DFT results

HSE06 predicts that tetragonal lanthanum cadmium aluminum oxide LaCdAlO$_{4}$ (I4mm, No. 107) has a computed energy band gap of 3.47 eV.
r²SCAN predicts that CaLa2Cu2O6 (I4/mmm) has a computed energy band gap of 0.63 eV.
GGA-PBE predicts that rhombohedral NaClF$_{2}$ (R$\bar{3}$m, No. 166) has a computed energy band gap of 2.37 eV.
r2SCAN+U gives CrTiNbO6 (P42nm) a computed energy band gap of 1.82 eV.
r2SCAN+D4 predicts that BiAu3S3 (R3c) has a computed energy band gap of 1.30 eV.
HSE06 predicts that rhombohedral lanthanum beryllium hydride LaBe$_{2}$H$_{7}$ (R$\bar{3}$, No. 148) has a computed energy band gap of 4.01 eV.
r²SCAN predicts that SrEuCo4As4 (Cmmm) has a computed energy band gap of 0.00 eV.
r2SCAN+rVV10 predicts that trigonal sodium europium gallium fluoride NaEuGaF$_{6}$ (P3, No. 143) has a computed energy band gap of 0.23 eV.
r²SCAN predicts that monoclinic NiMnO(AsO$_{4}$) (C2/c, No. 15) has a computed energy band gap of 0.69 eV.
In the lab, CsAgCl2 (Cmcm) shows a band gap of 4.17 eV (powder, UV-vis absorption). HSE06 gives tetragonal cesium silver chloride CsAgCl$_{2}$ (I4/mcm, No. 140) a computed energy band gap of 3.44 eV.
HSE06 predicts that Sr2MgP2 (Pnma) has a computed energy band gap of 1.91 eV.
HSE06 gives monoclinic ordered Hg$_{0.8}$Cd$_{0.2}$O (C2, No. 5) a computed energy band gap of 1.32 eV.